First-principles data

crystal  symmetry  system  method  mean atomic volume [Å³/atom]  expt.
Na2AgSiO4  C2/c  -  r2SCAN meta-GGA  13.4  -
Zr7CN8  P-1  -  r2SCAN meta-GGA  13.6  -
Cr5Po2Te6  P-3m1  -  r2SCAN meta-GGA  26.4  -
Ga  Cmcm  no spin  r2SCAN meta-GGA  20.0  Ga (Cmce): volume 19.59 Å³/atom (diffraction)
AgBi2TaS6  Pmc21  -  r²SCAN+rVV10  23.1  -
VRu2B  Cmce  -  r2SCAN meta-GGA  11.4  -
B2O3-I  -  -  r²SCAN+rVV10  8.9  volume 9.05 Å³/atom (diffraction)
keutschite (AgCu2AsS4)  -  -  HSE06 hybrid DFT  19.8  -
La3Ru7  R-3m  -  r2SCAN meta-GGA  22.5  -
ZnCr2(PO4)2  C2/c  -  r²SCAN+U  12.2  -
Cu5AlO3S  P4mm  -  r²SCAN+rVV10  11.5  -
DyFeO3  R3c  -  r2SCAN meta-GGA  11.6  DyFeO3 (Pnma): volume 11.31 Å³/atom (293 K, diffraction)
NiAl2  P-62m  -  r2SCAN meta-GGA  13.1  -
Sr2MoO5  Pna21  -  r2SCAN meta-GGA  13.8  -
NiCoSnS4  P4122  -  r²SCAN+rVV10  17.2  -
PtS  P42/m  -  HSE06 hybrid DFT  17.1  PtS (P42/mmc): volume 18.36 Å³/atom (diffraction)
Sr5GeAs2  P21/c  -  r2SCAN meta-GGA  33.1  -
BaMn2O6  P4/mmm  -  r2SCAN meta-GGA  12.2  -
Ba2NiRuTe6  P21212  -  r2SCAN meta-GGA  31.6  -
Ba3GaWN5  P21  no spin  r2SCAN meta-GGA  18.6  -
W2MoO7  P1  -  r²SCAN+U+rVV10  13.6  -
Ta2Ni8Cu2Zn5Al3  R-3m  -  r2SCAN meta-GGA  12.4  -
Ba2Sr2BeO5  P-1  -  r²SCAN+rVV10  16.2  -
ScTiSbO6  Pbcn  -  r²SCAN+rVV10  11.1  -
WMn2AlC  P4/mmm  -  r2SCAN meta-GGA  12.9  -
BaPd4Sn12  Im-3  -  r2SCAN meta-GGA  25.3  -
Be4Si2BPN8  P1  -  r2SCAN meta-GGA  7.8  -
LaNbO3  P-3  -  r2SCAN meta-GGA  14.8  -
Cu2S  Cmc21  -  r2SCAN meta-GGA  16.1  Cu2S (P43212): volume 15.02 Å³/atom (diffraction)
GaSnTaS5  P-3  -  r²SCAN+rVV10  21.7  -
Ba3Ca2O5  R-3m  -  r2SCAN meta-GGA  18.1  -
Sn2SiTe6  Cm  -  r²SCAN+rVV10  32.0  -